Calculated properties

## Sr<sub>2</sub>AuAs<sub>2</sub> (No. 12)
HSE results
computed band gap with SOC: 0.00 eV

## La<sub>8</sub>SbP<sub>3</sub>Te<sub>4</sub> (No. 166)
r2SCAN+rVV10 results
computed band gap with SOC: 0.00 eV

## LaNiSb (P63/mmc)
HSE results
computed band gap with SOC: 0.00 eV

## Sr2Au6Si3 (P-62m)
r²SCAN results
computed band gap with SOC: 0.00 eV

## AuTlSb (No. 33)
HSE results
computed band gap with SOC: 0.00 eV

## RhPd<sub>4</sub>Pt<sub>5</sub> (No. 123)
r²SCAN results
computed band gap with SOC: 0.00 eV

## NbNiAu (No. 12)
r²SCAN results
computed band gap with SOC: 0.00 eV

## Ca<sub>2</sub>LaPt<sub>3</sub> (No. 65)
r²SCAN results
computed band gap with SOC: 0.00 eV

## Sr<sub>2</sub>PtBr (No. 11)
r2SCAN+rVV10 results
computed band gap with SOC: 0.00 eV

## Ti5Ir4Zn (P4/mmm)
r²SCAN results
computed band gap with SOC: 0.00 eV

## La2Rh5SnB2 (P4/mbm)
r²SCAN results
computed band gap with SOC: 0.00 eV

## SbSe (No. 44)
HSE results
computed band gap with SOC: 0.05 eV

## BaAuI6 (P-1)
r2SCAN+rVV10 results
computed band gap with SOC: 0.00 eV

## BaSr<sub>11</sub>Al<sub>4</sub>O<sub>16</sub>F<sub>4</sub> (No. 89)
HSE results
computed band gap with SOC: 5.97 eV

## Rh2HfSi (Cmcm)
r²SCAN results
computed band gap with SOC: 0.00 eV

## PbTcO<sub>3</sub> (No. 227)
r²SCAN results
computed band gap with SOC: 0.00 eV

## Ta<sub>2</sub>RhAu (No. 47)
r²SCAN results
computed band gap with SOC: 0.00 eV

## ZrTaTe4 (P-3m1)
r2SCAN+rVV10 results
computed band gap with SOC: 0.00 eV

## RbCmO<sub>2</sub> (No. 166)
r²SCAN results
computed band gap with SOC: 2.16 eV

## Ba2Pd3PtSn4 (P-4m2)
r²SCAN results
computed band gap with SOC: 0.00 eV

## PdGeTe (No. 216)
HSE results
computed band gap with SOC: 0.00 eV

## Sc<sub>6</sub>Sb<sub>2</sub>TeSe<sub>3</sub> (No. 12)
r²SCAN results
computed band gap with SOC: 0.00 eV

## Ta<sub>4</sub>Pd<sub>3</sub>Te<sub>16</sub> (No. 12)
HSE results
computed band gap with SOC: 0.00 eV
measured: band gap = 0 eV (a metal, no gap)

## RhPtZnAl (P4mm)
r²SCAN results
computed band gap with SOC: 0.00 eV

## Ba<sub>4</sub>GaSn<sub>3</sub> (No. 25)
r²SCAN results
computed band gap with SOC: 0.00 eV

## TiTaMoRu (No. 216)
r²SCAN results
computed band gap with SOC: 0.00 eV

## Zr<sub>7</sub>Ir<sub>3</sub> (No. 186)
r²SCAN results
computed band gap with SOC: 0.00 eV

## Ca6Au5 (Immm)
r²SCAN results
computed band gap with SOC: 0.00 eV

## Ti<sub>3</sub>WN<sub>4</sub> (No. 221)
HSE results
computed band gap with SOC: 0.00 eV

## Sn<sub>3</sub>TeSe<sub>2</sub> (No. 71)
HSE results
computed band gap with SOC: 0.16 eV

## Pt<sub>2</sub>CrAl (No. 139)
r²SCAN results
computed band gap with SOC: 0.00 eV

## ScHf<sub>3</sub>Pt<sub>2</sub> (No. 26)
r²SCAN results
computed band gap with SOC: 0.00 eV